Calculated properties

When orthorhombic perovskite ZrSrO$_{3}$ (Pnma) is calculated with r2SCANh, the calculated minimum vertical gap between the valence and conduction bands is 5.18 eV.
Experiment gives CaMoO4 (I41/a) a band gap of 4.76 eV (single crystal, optical absorption edge). When scheelite-type CaMoO4 (I41/a) (on the r2SCAN structure) is calculated with HISS, the calculated minimum vertical gap between the valence and conduction bands is 5.60 eV.
We ran B3LYP on zincblende MgS (on the r2SCAN structure) and found that its calculated minimum vertical gap between the valence and conduction bands is 4.99 eV.
In the lab, SiC (F-43m) shows a smallest direct gap of 6.0 eV (cubic, 300 K). When 3C-SiC is calculated with r2SCAN+rVV10, the calculated minimum vertical gap between the valence and conduction bands is 5.02 eV.
When PbAg$_{7}$P$_{3}$S$_{12}$ (P2$_{1}$/c) is calculated with r2SCAN0 (remark: it relaxed far from the starting structure), the calculated minimum vertical gap between the valence and conduction bands is 3.81 eV.
In experiments on FeLuO3 (Pnma), the optical gap is 2.06 eV (taking the gap as direct, at an unstated temperature, from a Tauc plot of absorbance, on a powder). When orthorhombic FeLuO$_{3}$ (Pnma) (on the r2SCAN+U structure) is calculated with CAM-B3LYP, the calculated minimum vertical gap between the valence and conduction bands is 6.78 eV.
Measurements on CdTmCsTe3 (Cmcm) find a band gap of 2.01 eV (orthorhombic). We ran GGA-PBEsol on CdTmCsTe$_{3}$ (Cmcm) (remark: 4f levels left out) and found that its calculated minimum vertical gap between the valence and conduction bands is 1.41 eV.
When Rb3Ti3O20P5 (Pca21) is measured, the band gap is 3.54 eV (orthorhombic, UV-Vis diffuse reflectance). We ran HSE06 with spin-orbit coupling on Rb$_{3}$Ti$_{3}$O$_{20}$P$_{5}$ (Pca2$_{1}$) (on the r2SCAN structure) and found that its calculated minimum vertical gap between the valence and conduction bands is 4.39 eV.
As measured, WCaSr2O6 (P21/c) has an optical gap of 3.6 eV (at room temperature, from the onset of optical absorption). When WCaSr$_{2}$O$_{6}$ (P2$_{1}$/c) (on the r2SCAN structure) is calculated with mTASK, the calculated minimum vertical gap between the valence and conduction bands is 4.39 eV.
When catangasite (TaGa$_{3}$Ca$_{3}$Si$_{2}$O$_{14}$) is calculated with MS2, the calculated minimum vertical gap between the valence and conduction bands is 4.45 eV.
Experimentally, HfO2 (P21/c) has a smallest direct gap of 5.61 eV (monoclinic, powder, 300 K, diffuse reflectance). We ran r2SCAN+rVV10, corrected for spin-orbit coupling on m-HfO$_{2}$ and found that its calculated minimum vertical gap between the valence and conduction bands is 4.66 eV.
In experiments on CdEuGeSe4 (Ama2), the band gap is 2.25 eV (orthorhombic). We ran r2SCAN+D3 on CdEuGeSe$_{4}$ (Ama2) and found that its calculated minimum vertical gap between the valence and conduction bands is 0.17 eV.